Calculated properties

| crystal | space group | case | method | remark | result | experiment |
|---|---|---|---|---|---|---|
| double perovskite Pb2CoTeO6 | C2/m, no. 12 | chromium substituting for cobalt, 1 of 4 replaced | DFT (r2SCAN) | doubtful: the moment doesn't fit the electron count, so bands are partly filled on this k-mesh | net magnetic moment of the simulation cell (spin only) 11.44 Bohr magnetons; largest local magnetic moment (spin contribution) 2.609 Bohr magnetons | - |
| VIrGa | - | thin film exposing the (10-10) face, ≈12-Å-thick layer with the outermost Ga substituted by In, indices in the ordered crystal's lattice basis | hybrid DFT (HSE06) | - | calculated band-gap energy 0.00 eV | - |
| monoclinic RhCo3PtAg | Cm, no. 8 | copper substituting for silver, 1 of 6 replaced | DFT (r2SCAN) | - | DOS near E_F (about ±0.4 eV) 0.814 states/eV per atom; spin polarization ratio near the Fermi energy -62.92 %; net magnetic moment of the simulation cell (spin only) 42.95 Bohr magnetons; largest local magnetic moment (spin contribution) 2.143 Bohr magnetons | - |
| trigonal Cd3SSe2 | P3m1, no. 156 | indium substituting for cadmium (site 3 of 6), 1 of 18 replaced | DFT-PBEsol | - | substitutional energy 0.69 eV | - |
| BaCrP2O7 | P-1 | - | DFT (r2SCAN) | - | V/N 13.1 Å3/atom | volume 13.11 Å³/atom (diffraction) |
| hexagonal NiPo | P6_3/mmc, no. 194 | neutral polonium self-interstitial, 32-atom host supercell | AM05 | - | DOS near E_F (about ±0.4 eV) 0.676 states/eV per atom | - |
| Sr2TeH2 | I4/mmm | (100) surface, 6.2 Å film | mBEEF | doubtful: it includes the strain energy of another functional's geometry | surface formation energy 0.96 J/m^2 | - |
| Rh2Co | - | (0001) film, about 13 Å thick ({111} on the underlying cubic axes) | hybrid DFT (HSE06) | - | DOS near E_F (about ±0.2 eV) 0.587 states/eV per atom; spin polarization ratio near the Fermi energy -32.21 %; largest local magnetic moment (spin contribution) 2.141 Bohr magnetons | - |